Computed values

formula & space group & system & functional & remark & calculated bandgap [eV] & measured \\
\hline
HgTe (mercuric telluride) & F4̄3m & 1 GPa & DFT (PBEsol) & - & 0.00 & HgTe (F-43m) at ambient pressure: band gap 0 eV (a semimetal, at an unstated temperature) \\
tetragonal germanium(IV) sulfide & I4̄2d & - & PBE+D3(BJ) & - & 2.27 & GeS2 (amorphous): optical gap 3.15 eV \\
Sc₈InGaAl₂N₁₂ & P1̄ & (001) biaxial strain, ε = -1.5% & hybrid DFT (HSE06) & - & 1.89 & - \\
Mg₃PAs & Cmme & - & HSE06@PBE & - & 1.17 & - \\
Li₄TiCO₆ & C2 & - & MS2 & - & 4.58 & - \\
GeBrI & P3m1 & - & PBE0@PBE & - & 3.51 & - \\
PbPTe₃ & - & isolated sheet & HSE06@PBE & - & 1.46 & - \\
PbCdSTe & P4/mmm & 1 GPa & DFT (PBEsol) & - & 0.00 & - \\
SrAl₂ZrO₆ & R32 & - & HSE06@PBE & - & 5.41 & - \\
PbSnSb₂ & R3m & - & optB88-vdW & - & 0.00 & - \\
Se & P3121 & +3% shear strain between [11-20] and [1-100] & PBE+D3 & - & 0.55 & unstrained Se (hexagonal, P3121): band gap 1.77 eV \\
marcasite-type FeSe2 & Pnnm & - & GW (G₀W₀@PBE) & doubtful & 0.57 & band gap 1.0 eV (orthorhombic) \\
shandite Ni₃Sn₂S₂ & - & (112̄0) biaxial strain, ε = +3% & DFT (PBEsol) & - & 0.00 & unstrained Ni3Sn2S2 (R-3m): band gap 0 eV (metallic, no gap) \\
Ge4Si3C & Pm & - & DFT (PBE) & - & 0.00 & - \\
magnesite (MgCO3) & R-3c & - & HSE06@PBE & - & 7.09 & - \\
WGeSi & I4mm & -3.6% uniaxial strain along [110], other dimensions held & DFT (PBE) & - & 0.00 & - \\
CoAl4 & I4/m & - & DFT (LDA) & - & 0.00 & - \\
Ga₃PAs₂ & P3m1 & under +3.38% shear between [11̄00] and [0001] & WC & - & 0.60 & - \\
ordered Sn₀.₅Ge₀.₅Te & - & isolated sheet & HSE06@PBE & - & 1.06 & - \\
MgGeN₂ (magnesium germanium nitride) & P3m1 & 12 GPa & DFT (PBEsol) & - & 0.56 & MgGeN2 (Pna21): band gap 4.28 eV (film, optical transmittance) \\
AgCuSe (copper silver selenide) & P4/nmm & uniaxial strain ε = +1.5% along [110] & LDA (VWN) & - & 0.00 & - \\
ZrGeSi₂O₈ & C2/m & +2.4% equibiaxial strain in (001), other strain components zero & DFT (r2SCAN) & - & 3.41 & - \\
Ta2Mo2O11 & R-3m & at 4 GPa & HSE03 & - & 3.83 & - \\
ordered Cd₀.₅Zn₀.₅SiS₃ & R3 & under +2.25% shear between [112̄0] and [11̄00] & DFT (PBEsol) & - & 1.38 & - \\
anatase-type stannic oxide & I4₁/amd & - & GW (G₀W₀@PBE) & - & 3.12 & SnO2 (P42/mnm): band gap 3.6 eV (300 K, optical) \\
Ga2BAl3N6 & P31m & +2% biaxial strain in the (0001) plane & revPBE & - & 3.03 & - \\
ordered Sr₀.₅Ca₀.₅RuO₃ & I4̄2m & - & hybrid DFT (HSE06) & - & 0.00 & - \\
MoRu & P-6m2 & -3.6% biaxial strain in the (0001) plane & DFT (PBEsol) & - & 0.00 & unstrained Mo0.5Ru0.5 (alloy): band gap 0 eV (a metal, no gap) \\
Cu2ZnSiTe4 & I-4 & - & mBJ & - & 0.84 & Cu2ZnSiTe4 (stannite, I-42m): band gap 1.47 eV (300 K, direct) \\
Au (gold) & R3̄m & - & DFT (LDA) & - & 0.00 & Au (phase not stated): band gap 0 eV (a metal, no gap) \\
LuIn₂Ga & P4/mmm & uniaxial strain ε = -0.8% along [100] & WC & - & 0.00 & - \\
YSc2In3N6 & P3m1 & - & DFT (PBEsol) & - & 1.11 & - \\